First-principles data

r2SCAN predicts that rhombohedral Al4B3N6P (R3m) has an electron effective mass of 0.55 m_e. LDA predicts that Li3AsS3Te (R3m) (remark: doubtful: it includes the strain energy of another functional's geometry) has a formation energy of -0.7 eV/atom. HSE06 predicts that CdAt2 (I-42d) has a density of 6.032 g/cm³, a mean distance to the nearest neighbour of 2.905 Å, a lattice constant a of 6.849 Å, a lattice constant c of 12.50 Å and a mean distance from the Cd site to its 4 nearest neighbours of 2.905 Å. HSE06 gives In3GaN3Sb (P3m1) (remark: doubtful: it includes the strain energy of another functional's geometry) a formation energy of 0.0 eV/atom. r2SCAN gives orthorhombic BaSrAl4S8 (C222) (-2% isotropic strain within the (100) plane) an energy relative to the unstrained cell of 5.013 meV/atom and a mean in-plane stress, positive in tension of -1.626 GPa. r2SCAN+rVV10 gives alpha-BiFeO3 a computed smallest direct gap of 1.917 eV. SCAN predicts that Ga2Al2PAs3 (P3m1) (+2% uniaxial strain along [0001]) has a volume of 23 Å³/atom. LDA gives Zr2VAg (P4/mmm) a volume of 18 Å³/atom. HSE06 gives B20-type MnGe (uniaxially strained by +3% along [001]) a density of states within about 0.2 eV of the Fermi level of 0.434 states/eV per atom, a spin polarisation near the Fermi level of -17.31 % and a largest spin moment on one atom of 3.235 μB. When MnGe (P213) is measured, the ordered moment is 1.81 μB (for Mn, in a model of a helix of constant moment, at 1.8 K, by neutron diffraction, on a powder). HSE06 gives tetragonal NaCu2VS4 (P-42m) (uniaxially strained by +2.4% along [110]) (remark: doubtful) a hole mass (harmonic mean over directions) of 0.775 m_e. r2SCAN gives orthorhombic GeSi4C (Imm2) (uniaxially strained by +1.6% along [010]) a longest distance from Si to its first shell of neighbours of 2.412 Å and a mean transverse strain of -0.345 %. DD-RSH-CAM predicts that tetragonal Ba2GaNbO6 (P4/mmm) (uniaxially strained by -0.8% along [100]) has a computed band gap of 3.1 eV. r2SCAN+D3(BJ) predicts that Ge3Cl8 (F-43c) (at 6 GPa) (remark: doubtful) has a hole mass (harmonic mean over directions) of 4.664 m_e. LDA gives cubic Co3Ge (Pm-3m) a magnetic moment of 0.3 μB/atom. PBEsol predicts that Cs2SrClI3 (Immm) (remark: without LO-TO splitting) has a highest zone-center phonon of 246 cm-1. WC gives monoclinic Mg2ZnCdO4 (C2/m) an electron effective mass of 0.24 m_e. MACE-MPA-0 (machine-learned potential) gives hexagonal LiBeP (P6_3/mmc) (remark: without LO-TO splitting) a highest zone-center phonon of 626 cm-1. SevenNet-l3i5 (machine-learned potential) gives monoclinic Ba2ZrBiO6 (P2_1/c) (remark: doubtful) a volume of 16 Å³/atom. HSE06 gives tetragonal Ca2TaCo4Si3 (P-4m2) a computed band gap of 0.0 eV. rev-vdW-DF2 predicts that tetragonal Cu2NiSn (P4/mmm) (uniaxially strained by -4.5% along [110], zero transverse strain) has a density of states within about 0.2 eV of the Fermi level of 0.408 states/eV per atom and a mean Fermi velocity of 7.451 10⁵ m/s. MACE-MPA-0 (machine-learned potential) gives cubic ZrRhAgSn (F-43m) a volume of 19 Å³/atom. vdW-DF2 predicts that trigonal ordered VSe0.25Te1.75 (P3m1) (in the Mo4SeTe7 lattice) has a density of states within about 0.4 eV of the Fermi level of 0.451 states/eV per atom, a spin polarisation near the Fermi level of 52.41 % and a largest spin moment on one atom of 1.366 μB. r2SCAN+rVV10 predicts that trigonal Pt2NiAuAl6 (P3m1) has a formation energy of -0.8 eV/atom. r2SCAN+rVV10 gives orthorhombic IrCuAl (Imma) (remark: doubtful: it includes the strain energy of another functional's geometry) a formation energy of -0.3 eV/atom. r2SCAN gives rhombohedral InTlCl6 (R-3) an electron effective mass of 0.47 m_e. r2SCAN+SOC predicts that tetragonal Cu9In2Ge (P4/mmm) (ε_biax = +2% in the (110) plane, all other strains zero) has a density of states within about 0.4 eV of the Fermi level of 0.304 states/eV per atom, an energy relative to the unstrained cell of 9.627 meV/atom and a mean in-plane stress, positive in tension of 5.431 GPa. HSE12 gives orthorhombic Cs3RbPd2H4 (Amm2) a computed band gap of 2.1 eV. LDA gives hexagonal V3AlN2 (P6_3/mmc) a density of states within about 0.4 eV of the Fermi level of 0.866 states/eV per atom. r2SCAN predicts that Ga2Al5P7 (R3m) has a volume of 20 Å³/atom. EAM (force field) predicts that tetragonal CuAl8 (I4/mmm) has a volume of 15 Å³/atom. HSE06 predicts that trigonal Nb3Si5C8 (P3m1) (under an applied pressure of 4 GPa) has a density of states within about 0.4 eV of the Fermi level of 0.250 states/eV per atom. r2SCAN predicts that thortveitite-type Mn2P2O7 (C2/m) has a formation energy of -2.4 eV/atom.